Formula; Space group; Functional; Remark; Result; measured
BiFeO3; R3c; PET-OMat-S (machine-learned potential); not the ground state; cell volume per atom 12.9 A^3/atom; volume = 12.40 Å³/atom (10 K, diffraction)
Cd2YSi2; P-3m1, No. 164; PET-OMat-S (machine-learned potential); -; compression modulus 66 GPa; -